Calculated properties

ScAuO2 (space group P63/mmc)
functional: r2SCAN meta-GGA
E_f: -2.4 eV/atom

TaSc4N5 (space group P63/mmc)
functional: r2SCAN meta-GGA
total magnetic moment per atom: 0.0 μ_B/atom

SnRhMg3 (space group Cmcm)
functional: GGA-PBEsol
atomic volume: 19 Å3/atom

Mg2CdSeS2 (space group Cmc21)
functional: r2SCAN meta-GGA
modulus of rigidity (G): 18 GPa
Young's modulus (Y): 50 GPa

Ba3CaCr4P8O32 (space group C2)
functional: HSE06 hybrid DFT
remark: the magnetic order is undecided
total magnetic moment per atom: 0.2 μ_B/atom

Sc3SbTe3 (space group I4132), interstitial Si (Si_i)
functional: r2SCAN+rVV10
remark: with one Sc atom pushed out of its site, with the framework broken
Eb of one added Si atom: -1.82 eV

ZnNi2Si2 (space group P-3m1)
functional: r2SCAN meta-GGA
modulus of rigidity (G): 78 GPa
Young's modulus (Y): 202 GPa

Bi4As2S3 (space group P-3m1), (0001) surface
functional: r2SCAN+rVV10
semilocal electron affinity χ = E_vac − EC: 5.29 eV
ionization potential (semilocal DFT): 6.03 eV

TcIn8As7S32 (space group I-4)
functional: r2SCAN meta-GGA
incompressibility: 18 GPa

UNa2GeO6 (space group P42/m)
functional: r2SCAN+rVV10
atomic volume: 14 Å3/atom

Hf11N12 (space group P-1), interstitial Se (Se_i)
functional: r2SCAN meta-GGA
Eb of one added Se atom: -4.39 eV
partial atomic volume of a single added Se atom: 14.4 Å3
net cell magnetic moment change ΔM for one added Se atom: 0.00 Bohr magnetons

PbAs2O4 (space group P21/c)
functional: G₀W₀@r2SCAN
theoretical G₀W₀ quasiparticle band gap: 4.78 eV

Sn2Ag6Ba (space group P4/mmm)
functional: r2SCAN+rVV10
theoretical band gap: 0.0 eV

Nb12Li11O36 (space group P1), (10-4) surface
functional: r2SCAN meta-GGA
surface formation energy: 0.8 J/m^2

MnTiSi2 (space group Pbam), (001) surface
functional: r2SCAN meta-GGA
surface formation energy: 2.0 J/m^2

ScAlB4 (space group Cmmm)
functional: r2SCAN+rVV10
total magnetic moment per atom: 0.0 μ_B/atom

WCaSr2O6 (space group P21/c)
functional: r2SCAN+rVV10
incompressibility: 132 GPa

TaSbO4 (space group Pnna)
functional: HSE06 hybrid DFT
atomic volume: 14 Å3/atom
expt.: volume = 13.37 Å³/atom (diffraction)

Zr3Te2S4 (space group P-3m1)
functional: r2SCAN+rVV10
atomic volume: 25 Å3/atom

nitratine (NaNO3) (space group R-3c)
functional: HSE06 hybrid DFT
theoretical band gap: 5.2 eV

6H hexagonal perovskite Ta2SrBa3O9
functional: r2SCAN meta-GGA
incompressibility: 92 GPa

Sr2TeF2 (space group I4/mmm), start: r²SCAN
functional: GW (G₀W₀@r2SCAN)
theoretical band gap: 4.2 eV

Ti2Mn4Al3 (space group I4/mmm), (001) surface, slab: large
functional: RPBE
Ead of H using RPBE: -0.116 eV

AlSrLiF6 (LiSAF)
functional: HSE06 hybrid DFT
theoretical band gap: 9.8 eV
expt.: optical gap = 10.4 eV (optical absorption edge)